Computed values

Formula, Space group, Case, experimental value, Functional, Remark, Result
LaMoO3, "Pnma, #62", temperature: 300, -, r2SCAN+U, without scattering by spins, "phonon thermal conductivity κ_ph in the direction where it is highest, from the Boltzmann equation with r2SCAN+U at room temperature 5.43 W/(m·K); average κ_L at room temperature without isotope scattering (r2SCAN+U, phonon BTE) 5.30 W/(m·K); κ_L along a at room temperature (BTE, r2SCAN+U) 5.28 W/(m·K); b-axis lattice thermal conductivity κ_l at room temperature from Boltzmann transport theory at the r²SCAN+U level 5.04 W/(m·K); c-axis lattice thermal conductivity at room temperature from the Boltzmann transport equation with r2SCAN+U 5.43 W/(m·K)"
NiTiTeO6, "P4_2nm, #102", temperature: 300, -, r2SCAN+U, without scattering by spins, "phonon thermal conductivity κ_ph in the direction where it is highest, from the Boltzmann equation with r2SCAN+U at room temperature 15.73 W/(m·K); average κ_L at room temperature without isotope scattering (r2SCAN+U, phonon BTE) 15.93 W/(m·K); κ_L along a at room temperature (BTE, r2SCAN+U) 15.73 W/(m·K); b-axis lattice thermal conductivity κ_l at room temperature from Boltzmann transport theory at the r²SCAN+U level 15.73 W/(m·K); c-axis lattice thermal conductivity at room temperature from the Boltzmann transport equation with r2SCAN+U 15.59 W/(m·K)"
Gd3CuO6, "P-1, #2", "temperature: 300, grain: 50", -, r2SCAN+U, without scattering by spins, "phonon thermal conductivity κ_ph in the direction where it is highest, from the Boltzmann equation with r2SCAN+U at room temperature 3.88 W/(m·K); average κ_L at room temperature without isotope scattering (r2SCAN+U, phonon BTE) 3.48 W/(m·K); κ_L along a at room temperature (BTE, r2SCAN+U) 3.86 W/(m·K); b-axis lattice thermal conductivity κ_l at room temperature from Boltzmann transport theory at the r²SCAN+U level 3.54 W/(m·K); c-axis lattice thermal conductivity at room temperature from the Boltzmann transport equation with r2SCAN+U 3.05 W/(m·K)"
rhodochrosite (manganous carbonate), "R-3c, #167", temperature: 300, "thermal conductivity 3.85 W/(m K) (polycrystal, 97% dense, 304 K, measured on a machined disk)", r2SCAN+U, without scattering by spins, "phonon thermal conductivity κ_ph in the direction where it is highest, from the Boltzmann equation with r2SCAN+U at room temperature 6.71 W/(m·K); average κ_L at room temperature without isotope scattering (r2SCAN+U, phonon BTE) 6.68 W/(m·K); κ_L along a at room temperature (BTE, r2SCAN+U) 6.71 W/(m·K); b-axis lattice thermal conductivity κ_l at room temperature from Boltzmann transport theory at the r²SCAN+U level 6.71 W/(m·K); c-axis lattice thermal conductivity at room temperature from the Boltzmann transport equation with r2SCAN+U 6.53 W/(m·K)"
Ni2Mn3O8, "R-3m, #166", temperature: 300, -, r2SCAN+U, without scattering by spins, "phonon thermal conductivity κ_ph in the direction where it is highest, from the Boltzmann equation with r2SCAN+U at room temperature 23.57 W/(m·K); average κ_L at room temperature without isotope scattering (r2SCAN+U, phonon BTE) 19.00 W/(m·K); κ_L along a at room temperature (BTE, r2SCAN+U) 23.57 W/(m·K); b-axis lattice thermal conductivity κ_l at room temperature from Boltzmann transport theory at the r²SCAN+U level 23.57 W/(m·K); c-axis lattice thermal conductivity at room temperature from the Boltzmann transport equation with r2SCAN+U 9.06 W/(m·K)"
GdTa3O9, "P2_1/m, #11", temperature: 300, -, r2SCAN+U, without scattering by spins, "phonon thermal conductivity κ_ph in the direction where it is highest, from the Boltzmann equation with r2SCAN+U at room temperature 8.42 W/(m·K); average κ_L at room temperature without isotope scattering (r2SCAN+U, phonon BTE) 6.83 W/(m·K); κ_L along a at room temperature (BTE, r2SCAN+U) 6.33 W/(m·K); b-axis lattice thermal conductivity κ_l at room temperature from Boltzmann transport theory at the r²SCAN+U level 8.42 W/(m·K); c-axis lattice thermal conductivity at room temperature from the Boltzmann transport equation with r2SCAN+U 5.85 W/(m·K)"
Co2(CO3)(OH)2, "P2_1/c, #14", -, -, r2SCAN+U, without scattering by spins, "phonon thermal conductivity κ_ph in the direction where it is highest, from the Boltzmann equation with r2SCAN+U at room temperature 7.43 W/(m·K); average κ_L at room temperature without isotope scattering (r2SCAN+U, phonon BTE) 4.42 W/(m·K)"
NaNi2IO6, R-3, temperature: 300, -, r2SCAN+U, without scattering by spins, "phonon thermal conductivity κ_ph in the direction where it is highest, from the Boltzmann equation with r2SCAN+U at room temperature 11.89 W/(m·K); average κ_L at room temperature without isotope scattering (r2SCAN+U, phonon BTE) 8.34 W/(m·K); κ_L along a at room temperature (BTE, r2SCAN+U) 11.89 W/(m·K); b-axis lattice thermal conductivity κ_l at room temperature from Boltzmann transport theory at the r²SCAN+U level 11.89 W/(m·K); c-axis lattice thermal conductivity at room temperature from the Boltzmann transport equation with r2SCAN+U 1.08 W/(m·K)"
Rb2NaVOF5, "I4mm, #107", temperature: 300, -, r2SCAN+U, without scattering by spins, "phonon thermal conductivity κ_ph in the direction where it is highest, from the Boltzmann equation with r2SCAN+U at room temperature 1.94 W/(m·K); average κ_L at room temperature without isotope scattering (r2SCAN+U, phonon BTE) 1.93 W/(m·K); κ_L along a at room temperature (BTE, r2SCAN+U) 1.94 W/(m·K); b-axis lattice thermal conductivity κ_l at room temperature from Boltzmann transport theory at the r²SCAN+U level 1.94 W/(m·K); c-axis lattice thermal conductivity at room temperature from the Boltzmann transport equation with r2SCAN+U 1.91 W/(m·K)"
MnVO4, Pnma, temperature: 300, -, r2SCAN+U, without scattering by spins, "phonon thermal conductivity κ_ph in the direction where it is highest, from the Boltzmann equation with r2SCAN+U at room temperature 5.08 W/(m·K); average κ_L at room temperature without isotope scattering (r2SCAN+U, phonon BTE) 4.87 W/(m·K); κ_L along a at room temperature (BTE, r2SCAN+U) 5.01 W/(m·K); b-axis lattice thermal conductivity κ_l at room temperature from Boltzmann transport theory at the r²SCAN+U level 4.46 W/(m·K); c-axis lattice thermal conductivity at room temperature from the Boltzmann transport equation with r2SCAN+U 5.08 W/(m·K)"
CaCuV2O7, P21/c, temperature: 300, -, r2SCAN+U, without scattering by spins, "phonon thermal conductivity κ_ph in the direction where it is highest, from the Boltzmann equation with r2SCAN+U at room temperature 2.46 W/(m·K); average κ_L at room temperature without isotope scattering (r2SCAN+U, phonon BTE) 1.99 W/(m·K); κ_L along a at room temperature (BTE, r2SCAN+U) 1.96 W/(m·K); b-axis lattice thermal conductivity κ_l at room temperature from Boltzmann transport theory at the r²SCAN+U level 2.19 W/(m·K); c-axis lattice thermal conductivity at room temperature from the Boltzmann transport equation with r2SCAN+U 1.71 W/(m·K)"
LiVSiO4, Pnma, temperature: 300, -, r2SCAN+U, without scattering by spins, "phonon thermal conductivity κ_ph in the direction where it is highest, from the Boltzmann equation with r2SCAN+U at room temperature 8.42 W/(m·K); average κ_L at room temperature without isotope scattering (r2SCAN+U, phonon BTE) 7.46 W/(m·K); κ_L along a at room temperature (BTE, r2SCAN+U) 5.51 W/(m·K); b-axis lattice thermal conductivity κ_l at room temperature from Boltzmann transport theory at the r²SCAN+U level 8.23 W/(m·K); c-axis lattice thermal conductivity at room temperature from the Boltzmann transport equation with r2SCAN+U 8.42 W/(m·K)"
copper manganite, "P4_332, #212", temperature: 300, -, r2SCAN+U, without scattering by spins, "phonon thermal conductivity κ_ph in the direction where it is highest, from the Boltzmann equation with r2SCAN+U at room temperature 5.43 W/(m·K); average κ_L at room temperature without isotope scattering (r2SCAN+U, phonon BTE) 5.44 W/(m·K); κ_L along a at room temperature (BTE, r2SCAN+U) 5.43 W/(m·K); b-axis lattice thermal conductivity κ_l at room temperature from Boltzmann transport theory at the r²SCAN+U level 5.43 W/(m·K); c-axis lattice thermal conductivity at room temperature from the Boltzmann transport equation with r2SCAN+U 5.43 W/(m·K)"
yavapaiite-type BaGe(PO4)2, -, temperature: 300, -, r2SCAN+U, -, "phonon thermal conductivity κ_ph in the direction where it is highest, from the Boltzmann equation with r2SCAN+U at room temperature 5.22 W/(m·K); average κ_L at room temperature without isotope scattering (r2SCAN+U, phonon BTE) 3.55 W/(m·K); four-phonon contribution to the total scattering rate of heat-carrying phonons at room temperature (BTE, r2SCAN+U) 15.0 %; Λ_50 (r2SCAN+U phonon BTE, 300 K) 7.4 nm; κ_L along a at room temperature (BTE, r2SCAN+U) 3.00 W/(m·K); b-axis lattice thermal conductivity κ_l at room temperature from Boltzmann transport theory at the r²SCAN+U level 5.22 W/(m·K)"
cubic nickelous oxide, -, temperature: 300, "thermal conductivity 0.4 W/(cm K) (273 K), thermal conductivity 20 W/(m K) (ceramic, 300 K, 11.5% porosity)", r2SCAN+U, without scattering by spins, "phonon thermal conductivity κ_ph in the direction where it is highest, from the Boltzmann equation with r2SCAN+U at room temperature 42.14 W/(m·K); average κ_L at room temperature without isotope scattering (r2SCAN+U, phonon BTE) 43.85 W/(m·K); κ_L along a at room temperature (BTE, r2SCAN+U) 42.14 W/(m·K); b-axis lattice thermal conductivity κ_l at room temperature from Boltzmann transport theory at the r²SCAN+U level 42.14 W/(m·K); c-axis lattice thermal conductivity at room temperature from the Boltzmann transport equation with r2SCAN+U 42.14 W/(m·K)"
CuVO4, "Imma, #74", -, -, r2SCAN+U+rVV10, -, "phonon thermal conductivity κ_ph in the direction where it is highest, from the Boltzmann equation with r2SCAN+U at room temperature 16.19 W/(m·K)"
Ti2VO4, C2/m, temperature: 300, -, r2SCAN+U, without scattering by spins, "phonon thermal conductivity κ_ph in the direction where it is highest, from the Boltzmann equation with r2SCAN+U at room temperature 22.12 W/(m·K); average κ_L at room temperature without isotope scattering (r2SCAN+U, phonon BTE) 19.21 W/(m·K); κ_L along a at room temperature (BTE, r2SCAN+U) 13.92 W/(m·K); b-axis lattice thermal conductivity κ_l at room temperature from Boltzmann transport theory at the r²SCAN+U level 20.90 W/(m·K); c-axis lattice thermal conductivity at room temperature from the Boltzmann transport equation with r2SCAN+U 21.70 W/(m·K)"
MgZnNi3O8, "R3m, #160", temperature: 300, -, r2SCAN+U, -, "phonon thermal conductivity κ_ph in the direction where it is highest, from the Boltzmann equation with r2SCAN+U at room temperature 18.99 W/(m·K); average κ_L at room temperature without isotope scattering (r2SCAN+U, phonon BTE) 18.69 W/(m·K); four-phonon contribution to the total scattering rate of heat-carrying phonons at room temperature (BTE, r2SCAN+U) 3.6 %; Λ_50 (r2SCAN+U phonon BTE, 300 K) 118.2 nm; κ_L along a at room temperature (BTE, r2SCAN+U) 18.99 W/(m·K); b-axis lattice thermal conductivity κ_l at room temperature from Boltzmann transport theory at the r²SCAN+U level 18.99 W/(m·K)"
double perovskite Ba2NiMoO6, -, temperature: 300, -, r2SCAN+U, without scattering by spins, "phonon thermal conductivity κ_ph in the direction where it is highest, from the Boltzmann equation with r2SCAN+U at room temperature 6.57 W/(m·K); average κ_L at room temperature without isotope scattering (r2SCAN+U, phonon BTE) 6.67 W/(m·K); κ_L along a at room temperature (BTE, r2SCAN+U) 6.57 W/(m·K); b-axis lattice thermal conductivity κ_l at room temperature from Boltzmann transport theory at the r²SCAN+U level 6.57 W/(m·K); c-axis lattice thermal conductivity at room temperature from the Boltzmann transport equation with r2SCAN+U 6.57 W/(m·K)"